Crystal & Space group & Functional & Result \\
\hline
AcNaN$_{2}$H$_{2}$ & Cm, no. 8 & an estimate of Ce³⁺'s light (r²SCAN+U ΔSCF and a learned potential's force constants) & estimated ΔE$_{Stokes}$(Ce³⁺) 0.45 eV; estimated FWHM of each of the two Ce³⁺ emission bands at 300 K 284 meV \\
AlZn$_{12}$Mg$_{3}$OF$_{31}$ & Cm, no. 8 & r²SCAN+rVV10 & computed electronic band gap 3.48 eV \\